Calculated properties

MnP-type NiSi (Pnma), Cu substituting for Ni, 1 in 16 | r2SCAN meta-GGA | density of states within about 0.4 eV of the Fermi energy 0.271 states/eV per atom
FeNa₄O₄ (No. 2), magnesium incorporated on the sodium sublattice (site 3 of 4), doped with 6.25% magnesium | DFT (PBEsol) | total spin moment ms of the cell 17 μ_B | largest local magnetic moment (spin contribution) 3.755 μ_B
Al₂In₃N₅ (No. 160), titanium incorporated on the indium sublattice (site 2 of 3), substitution level 1/12 | DFT (PBE) (remark: doubtful) | substitutional energy -2.75 eV
SiPCl (P1), Te substituting for Cl, 1 in 10 | DFT-LDA | substitutional energy 1.32 eV
Al₈Te₄SeS₃, two-dimensional (2D) nanosheet | DFT (PBEsol) (remark: doubtful) | ionization potential (IP) 4.93 eV
Ti2Sn (P63/mmc) | revPBE (remark: doubtful: the average over energy may be far from the value at the Fermi level itself, and can even change the other way) | density of states within about 0.4 eV of the Fermi energy 0.984 states/eV per atom
Cd6S3TeSe2 (P31m) | PET-OMat-S (machine-learned potential) | Voigt–Reuss–Hill shear modulus 15.15 GPa | E_Hill 40.94 GPa | maximum zone-centre phonon frequency ω_max of the modelled cell 246.6 1/cm | ΔE_mix vs. P3m1 Cd₂SSe and P3m1 Cd₂STe -0.408 meV atom⁻¹ | polycrystalline Poisson's ratio ν (Hill average) 0.352 | isotropic aggregate VP 3.622 km/s
TiHfC₂ (110) surface (No. 123), 8.9 Å thick film | DFT (PBEsol) | density of states within about 0.2 eV of the Fermi energy 0.176 states/eV per atom
AlGaP2 (P-4m2) | GFN1-xTB (tight binding) | ΔE_mix vs. F4̄3m AlP and F4̄3m GaP -46.38 meV atom⁻¹
SiO₂ (No. 141) | HSE06@PBE | theoretical Eg^dir 9.163 eV; vs expt.: SiO2 (P42/mnm): optical gap = 8.75 eV (single crystal, 290 K, optical absorption threshold)
Ga₈ScBa (No. 12) | DFT (PBEsol) | min. internuclear distance 2.500 Å
GaIn₃O₆ (No. 146) | SevenNet-l3i5 (machine-learned potential) | formation energy -1.61 eV/atom
Bi4Se3Te3 (Cm), neutral Te-on-Bi antisite (site 3 of 4), 30-atom cell, from the pure elements | r²SCAN+D3(BJ) | defect formation energy 1.53 eV
Ge₂SSe (No. 26), two-dimensional (2D) nanosheet, 3-layer | optB88-vdW | theoretical Eg^dir 1.289 eV; vs expt.: bulk Ge2SSe (alloy, Pnma): smallest direct gap = 1.38 eV (polarised absorption and photoreflectance)
FePb2TaO6 (Fm-3m), Mg substituting for Fe, 1 in 4 | WC (remark: doubtful: the moment doesn't fit the electron count, so bands are partly filled on this k-mesh) | theoretical largest spacing between adjacent energy levels near the Fermi level 0.384 eV | theoretical energy separation between the highest filled and lowest empty states 0.000 eV
GaIn₂Al₂P₅ (No. 6) | GFN1-xTB (tight binding) | volume per atom 23.3 Å3/atom
BN (P-6m2), sheet, 3 layers | HSE06@PBE | theoretical band gap 5.77 eV; vs expt.: BN (P-6m2): optical gap = 6.15 eV (nanostructure, 1 layer, 4 K, deep-UV reflectance contrast)
Al₆SbAs₅ (101̄0) surface (No. 157), 18.3 Å thick film | HSE06@PBE | theoretical band gap 1.92 eV
In₂NP (112̄0) surface (No. 156), 7.8 Å thick film | DFT (PBE) | surface energy per unit area 0.38 J m-2
SnCdSiGeO₇ (No. 1) | r2SCAN meta-GGA (remark: doubtful: it includes the strain energy of another functional's geometry) | ΔE_mix vs. C2 CdSnGe₂O₇ and C2 CdSnSi₂O₇ 2.306 meV atom⁻¹
InAlPSb (R3m) | DFT (PBEsol) | lattice parameter a 4.213 Å | length of lattice vector c 21.08 Å
AlN (112̄0) surface, 4.7 Å thick film | DFT (PBE) | nearest-neighbor distance averaged over all atoms 1.832 Å | geometric slab thickness excluding atomic radii 3.125 Å | min. internuclear distance 1.802 Å
Sc₄ZnMgS₈ (No. 216) | DFT (PBEsol) | directionally averaged hole effective mass (harmonic mean) 0.476 mₑ | ΔE_mix vs. Fd3̄m MgSc₂S₄ and Fd3̄m ZnSc₂S₄ 2.271 meV atom⁻¹
BiSeBr (Pnma) | rev-vdW-DF2 (remark: doubtful: it relaxed to a cell whose proportions differ from the given one's by over 8%) | formation energy -0.67 eV/atom
MgZnSe2 (R-3m) | r2SCAN meta-GGA | lattice parameter a 3.816 Å | length of lattice vector c 18.68 Å
SnGe₂ (No. 156), neutral germanium vacancy (next to 4 Ge), cell size N_atoms = 24 | DFT-LDA | density of states within about 0.4 eV of the Fermi energy 0.265 states/eV per atom
Cd₄Se₃S (No. 215) | MACE-MPA-0 (machine-learned potential) | ΘD (elastic) 174.5 K
TaSe₂ (No. 194), two-dimensional (2D) nanosheet, 2-layer | PBE+D3(BJ) | density of states at the Fermi energy 0.912 states/eV per atom
ScInO₃ (001) surface (No. 12), 19.9 Å thick film | DFT (PBE) | nearest-neighbor distance averaged over all atoms 2.091 Å | geometric slab thickness excluding atomic radii 17.74 Å | min. internuclear distance 2.000 Å
MoVGe₄ (100) surface (No. 11), 18.9 Å thick film | PET-MAD-S 1.6 (machine-learned potential) | surface energy per unit area 1.78 J m-2
CrCl₃ (No. 12), two-dimensional (2D) nanosheet, 1 ML | rev-vdW-DF2 | electron affinity χ 4.99 eV
SnTiHf₂O₈ (No. 3) | PBE+U | ΔE_mix vs. P2/c HfTiO₄ and P2/c HfSnO₄ 9.630 meV atom⁻¹